Simulation summary

sX-LDA gives wurtzite CdTe (P63mc) (+1% uniaxial strain along [0001]) a V/N of 34.1 Å3/atom. In the lab, unstrained CdTe (F-43m) shows a volume of 34.01 Å³/atom (diffraction).
HSEsol predicts that SrZn3Al4 (P4/mmm, no. 123) has a near-Fermi-level density of states (DOS, window half-width ≈ 0.2 eV) of 0.295 states/eV per atom.
HSE06 gives LaCu2Ga2 (I4/mmm) (remark: without LO-TO splitting) a highest optical phonon frequency at Γ of 209 cm⁻¹.
PBEsol gives TiIr2In (I4/mmm) an elastic constant C13 of 187.4 GPa, an elastic constant C33 of 344.4 GPa, an elastic constant C44 of 114.5 GPa, an intraband plasma frequency ωp (E ∥ c) of 7.887 eV, an out-of-plane (c-axis) ρλ product of 5.855 10⁻¹⁶ Ω m² and an isotropic Poisson ratio (VRH) of 0.311.
PET-OMat-S (machine-learned potential) gives MnFe2Ga3 (Cmmm, no. 65) a G_VRH of 63.08 GPa, a Young's modulus (Voigt–Reuss–Hill average) of 155.9 GPa, an isotropic Poisson ratio (VRH) of 0.236, a polycrystalline longitudinal sound velocity of 5.135 km s⁻¹, a polycrystalline shear wave velocity of 3.019 km s⁻¹ and a Debye temperature (elastic) of 403.7 K.
optB88-vdW gives Ca4CuZn (P4/mmm, no. 123) (keeping the Ca4AuZn lattice) a near-Fermi-level density of states (DOS, window half-width ≈ 0.2 eV) of 0.970 states/eV per atom.
PBEsol gives Pb3CdSe4 (C2/m, no. 12) (biaxial ε∥ = -0.75%, (010) plane) an energy difference ΔE with respect to the unstrained lattice of 0.862 meV atom⁻¹ and an average in-plane normal stress (+ tensile, − compressive) of -0.693 GPa.
r2SCAN gives InGaAsSb (Pmm2, no. 25) (uniaxial strain ∥ [100]: -4.5%) a lowest q = 0 optical phonon frequency ν_opt (minus sign if imaginary) of 32.36 cm⁻¹.
PBEsol predicts that SrLa (P4/nmm) (remark: without LO-TO splitting) has a highest optical phonon frequency at Γ of 112 cm⁻¹.
mTASK predicts that LiBa2AgAs2 (P-6m2) has a directional harmonic mean hole mass ⟨1/mh*⟩⁻¹ of 0.163 m₀.
PET-MAD-S 1.6 (machine-learned potential) gives ZnAt2 (I-42d, no. 122) a V/N of 39.6 Å3/atom.
r2SCAN+D3(BJ) predicts that SrCaHf2N4 (P4mm, no. 99) (biaxial ε∥ = +0.8%, (001) plane) has a lowest q = 0 optical phonon frequency ν_opt (minus sign if imaginary) of -66.52 cm⁻¹, a direction-averaged optical dielectric constant of 6.026, a mean long-wavelength refractive index of 2.455 and a linear birefringence (e-ray index minus o-ray index) of 0.039.